formula & symmetry & case & measured & theory & remark & result \\
\hline
Ba3Ag2Zn4 & C2/m & (110) surface, 8.6 Å film & - & BEEF-vdW & doubtful: it includes the strain energy of another functional's geometry & γ_surf 0.58 J/m2 \\
(110)-oriented Rh2ZnGe surface & P4/mmm, No. 123 & 4.2 Å film & - & DFT-LDA & - & density of electronic states g(E) within roughly 0.2 eV on either side of the Fermi level 0.690 states/eV per atom \\
Ti5VC3 & Cmmm, No. 65 & - & - & mBEEF & - & density of electronic states g(E) within roughly 0.4 eV on either side of the Fermi level 0.613 states/eV per atom \\
M'-GdTaO4 & - & - & volume = 12.61 Å³/atom (diffraction) & SevenNet-0 (machine-learned potential) & - & cell volume per atom 13.0 Å³ per atom \\
TaPtTe5 & P2_1/m, No. 11 & neutral Te monovacancy (2-fold site), 28-atom cell & - & BEEF-vdW & - & density of electronic states g(E) within roughly 0.4 eV on either side of the Fermi level 0.361 states/eV per atom \\
full-Heusler MnCo2Al & - & Si at the Al position, 1 in 8 & - & PBEsol+DMFT & - & maximum long-time d-shell magnetic moment in the paramagnetic phase 3.316 Bohr magnetons; highest instantaneous on-site magnetic moment of the d electrons 3.521 Bohr magnetons \\
(10-10)-oriented VMoSi surface & P-62m, No. 189 & 23.0 Å film & - & PET-OMat-S (machine-learned potential) & - & γ_surf 2.40 J/m2 \\
La2Au2Ga & P4/mbm & - & - & r2SCAN meta-GGA & - & a 8.043 Å; unit-cell parameter c 3.992 Å \\